Formula & Space group & System & Method & Remark & Result & observed \\
\hline
tetragonal K1 Na1 O1 & P4/nmm & - & TPSS & - & mean atomic volume 16.9 Å³ per atom & - \\
tetragonal Rh1 V2 W1 & P4/mmm & with the lattice vectors of Ti$_{2}$WRh & BLYP & - & D(E) averaged from about 0.2 eV below to about 0.2 eV above E$_{F}$ 1.316 states/eV per atom; ⟨v$_{F}$⟩ 2.008 10⁵ m/s & - \\
tetragonal Ag1 Al2 Au1 Se4 & I-4 & - & HISS & - & average electron effective mass 0.16 m0 & - \\
Sc2Se3 & Immm & +1% uniaxial strain along [010], other dimensions held & revM06 & - & computed energy gap 3.06 eV & unstrained Sc2Se3 (Fddd): band gap = 2.13 eV \\
WNb2C2Si & P63/mmc & - & hybrid DFT (HSE06) & without LO-TO splitting & highest phonon wavenumber at q = 0 (without LO–TO splitting) 677 cm-1 & - \\
cubic Ga1 Li1 Nb1 Rh1 & F-43m & - & DFT (PBEsol) & - & formation energy per atom -0.53 eV atom⁻¹ & - \\
orthorhombic I1 Te1 Y1 & Pmmn & - & r²SCAN+D3(BJ) & - & lowest ω$_{opt}$(Γ) (< 0 if imaginary) 43.56 cm-1 & - \\
orthorhombic Cu1 Y1 Zn1 & Cmcm & - & PET-OMAD-S (machine-learned potential) & - & formation energy per atom -0.32 eV atom⁻¹ & - \\
tetragonal Br1 Cl5 Cs2 Ge1 & I4mm & uniaxially strained by -0.8% along [110] & PBEsol+D3 & - & E(ε) − E(0) 0.111 meV/atom; tension-positive uniaxial stress -0.163 GPa & - \\
NaAgLiSb & P63mc & - & vdW-DF3-opt1 & - & lowest ω$_{opt}$(Γ) (< 0 if imaginary) 42.61 cm-1 & - \\
cubic Al1 Co3 & Fm-3m & - & EAM (force field) & - & mean atomic volume 12.0 Å³ per atom & - \\
Ti2RuPtGa2 & P-6m2 & - & rVV10 & - & mean atomic volume 15.5 Å³ per atom & - \\
CoPb2 & I4/mcm & on the lattice of CoSn2 & DFT (PBEsol) & - & D(E) averaged from about 0.2 eV below to about 0.2 eV above E$_{F}$ 0.572 states/eV per atom & - \\
orthorhombic In5 Mg2 Zr1 & C222 & - & DFT (r2SCAN) & - & mean interatomic distance between indium and its 12 nearest neighbouring atoms 3.233 Å & - \\
PdAuSn & I4mm & - & SevenNet-0 (machine-learned potential) & without LO-TO splitting & highest phonon wavenumber at q = 0 (without LO–TO splitting) 139 cm-1 & - \\
tetragonal As1 Na1 O1 Sr2 & P4/mmm & - & rMS-RPBEl & - & computed energy gap 0.92 eV & - \\
rhombohedral Ga1 In1 Sb2 & R3m & - & optB88-vdW & - & D(E) averaged from about 0.2 eV below to about 0.2 eV above E$_{F}$ 0.050 states/eV per atom & - \\
cubic Al1 Cu2 Zn1 & Fm-3m & with the lattice vectors of Ir$_{2}$ZnAl & DFT (PBEsol) & - & D(E) averaged from about 0.2 eV below to about 0.2 eV above E$_{F}$ 0.181 states/eV per atom; ⟨v$_{F}$⟩ 13.88 10⁵ m/s; ħω_p (directional average) 8.294 eV; direction-averaged ρλ 9.826 10⁻¹⁶ Ω m² & - \\
rhombohedral Al4 Ir2 Rh1 & R-3m & - & SevenNet-l3i5 (machine-learned potential) & - & lowest ω$_{opt}$(Γ) (< 0 if imaginary) 75.95 cm-1 & - \\
orthorhombic O2 Pb1 & Pnnm & at 3 gigapascals & DFT (PBEsol) & without LO-TO splitting & highest phonon wavenumber at q = 0 (without LO–TO splitting) 632 cm-1 & O2 Pb1 (P42/mnm) at ambient pressure: highest zone-centre phonon = 653 cm⁻¹ (Raman) \\
rhombohedral Mg2 S5 Zn3 & R3m & under +1.12% shear between [1-100] and [11-20] & CHGNet 0.3.0 (machine-learned potential) & - & E(ε) − E(0) 0.124 meV/atom; shearing stress (τ) 0.191 GPa & - \\
wurtzite CdSe & P63mc & -2.25% uniaxial strain along [11-20] & DD-r²SCANH & - & computed E$_{g}$ (direct) 1.588 eV & unstrained CdSe (hexagonal, P63mc): band gap = 1.7 eV \\
Mg2HgZnTe2Se2 & Pmm2 & - & mBEEF & - & average electron effective mass 0.15 m0 & - \\
trigonal Ag1 Cl6 Ir1 K2 & P-3m1 & - & DFT (LDA) & - & mean atomic volume 24.9 Å³ per atom & - \\